Measurements on FeNi (P4/mmm) find a volume of 11.49 Å³/atom (diffraction). Within GGA-PBE, FeNi in Pm-3m is found to have a volume of 11.6 Å³ per atom.